Calculated properties

According to vdW-DF3-opt2, the barium zinc phosphide Ba3Zn2P4 (C2/m) has a formation energy of -0.89 eV per atom. According to vdW-DF3-opt2, the strontium oxide SrO2 (Immm) (P = 7.5 GPa) has a volume of 14.0 Å³ per atom. In experiments on SrO2 (I4/mmm) at ambient pressure, the volume is 13.76 Å³/atom (diffraction). According to vdW-DF3-opt2, CoSn2 intermetallic (I4/mcm) has a volume of 18.2 Å³ per atom. In the lab, it shows a volume of 18.42 Å³/atom (diffraction). At the r2SCAN level, Mg2SnGeS6 (R3) shows a hole mass (harmonic mean over directions) of 0.770 m_e. At the PET-OMat-S (machine-learned potential) level, InAlB2As4 (Pmm2) shows a bulk modulus of 82 GPa. According to r2SCAN, InAl2SbAs2 (Cm) has a lowest optical phonon at the zone centre (negative if imaginary) of 64.37 cm⁻¹, a mean lattice thermal conductivity at 300 K of 20.29 W/(m K) and a mean lattice thermal conductivity at 300 K with a single isotope of each element of 20.42 W/(m K). According to HSE06, chalcopyrite AgAlTe2 (P = 8 GPa) has a computed smallest direct gap of 2.341 eV. Experimentally, AgAlTe2 (chalcopyrite, I-42d) at ambient pressure has a band gap of 2.35 eV. At the PET-OMat-S (machine-learned potential) level, the aluminum indium nitride AlInN2 (P-4m2) (ε_[100] = +3%, uniaxial) shows a volume of 13.3 Å³ per atom. At the LDA level, InAl2NP2 (Imm2) shows a hole mass (harmonic mean over directions) of 0.523 m_e. At the WC level, chalcopyrite CuInS2 ((100) plane strained biaxially by -2%) shows an energy relative to the unstrained cell of 4.115 meV/atom and a mean in-plane stress, positive in tension of -1.524 GPa. At the HSE06+D3(BJ) level, Ga2TeSe (R3m) shows a computed band gap of 1.20 eV. In the lab, GaTe0.5Se0.5 (alloy, monoclinic, C2/m) shows a band gap of 1.8 eV (nanostructure, photoluminescence). At the HSE06 level, LuAuO2 (P63/mmc) shows a computed smallest direct gap of 3.579 eV, a shear modulus (Hill average) of 36.37 GPa, a Young's modulus (Hill average) of 99.79 GPa, an elastic constant C11 of 189.4 GPa, an elastic constant C12 of 64.62 GPa and an elastic constant C13 of 99.27 GPa. At the HSE06 level, the cadmium mercury telluride Cd4HgTe5 (R3m) shows a computed smallest direct gap of 0.984 eV and a hole mass (harmonic mean over directions) of 0.187 m_e. Experimentally, Cd4HgTe5 (alloy, F-43m) has a band gap of 1.05 eV (300 K, optical transmission). At the PBEsol+SOC level, MnCu8 intermetallic (I4/mmm) (remark: not the ground state) shows a density of states within about 0.2 eV of the Fermi level of 0.447 states/eV per atom, a largest spin moment on one atom of 3.589 μB and a largest orbital moment on one atom, in size of 0.006 μB. At the HSE06 level, SnSi2Ge4C (Pm) shows a volume of 20.2 Å³ per atom. At the r2SCAN level, the beryllium oxide BeO (I4/m) ((001) plane strained biaxially by +1.5%) shows an energy relative to the unstrained cell of 4.008 meV/atom and a mean in-plane stress, positive in tension of 5.647 GPa. According to HSE06, GaPOS3 (P1) (ε_[001] = +1.2%, uniaxial) has a computed band gap of 4.20 eV. At the r2SCAN level, NbRuIrMo intermetallic (Pmmm) (fixed NbRuIrCo cell) shows a density of states within about 0.2 eV of the Fermi level of 0.879 states/eV per atom, a mean Fermi velocity of 6.093 10⁵ m/s, a Drude plasma energy (mean over directions) of 8.877 eV and a resistivity times mean free path, ρλ (mean over directions) of 4.529 10⁻¹⁶ Ω m². At the r2SCAN level, A15 V3Ga (under +1.8% shear between [110] and [001]) shows a density of states within about 0.2 eV of the Fermi level of 1.683 states/eV per atom, an energy relative to the unstrained cell of 0.274 meV/atom and a shear stress of 0.325 GPa. According to HSE06, ScHf4Ti intermetallic (Amm2) ((100) plane strained biaxially by -1.2%) has a volume of 21.7 Å³ per atom. According to PBEsol+DMFT, Ti3Ru intermetallic (Cmcm) has a largest lasting moment of a d shell in the paramagnet of 0.210 μB, a largest instantaneous moment of a d shell of 1.677 μB and a mass enhancement of the quasiparticles of 1.175. According to r2SCAN, the gallium aluminum nitride GaAl3N4 (R-3m) ((0001) plane strained biaxially by -2%) has a lattice constant a of 2.829 Å, a lattice constant c of 28.43 Å, a density of 5.226 g/cm³, a mean distance to the nearest neighbour of 2.008 Å, a shortest distance from N to its first shell of neighbours of 1.996 Å and a longest distance from N to its first shell of neighbours of 2.061 Å. At the r2SCAN level, In3GaS2Se4 (Cm) shows a density of 4.080 g/cm³, a mean distance to the nearest neighbour of 2.409 Å, a lattice constant a of 13.62 Å, a lattice constant b of 7.457 Å, a lattice constant c of 7.285 Å and a β of the conventional cell of 119.1 °. At the r2SCAN+SOC level, HfPd6Cd intermetallic (P4/mmm) shows a density of states within about 0.2 eV of the Fermi level of 0.651 states/eV per atom.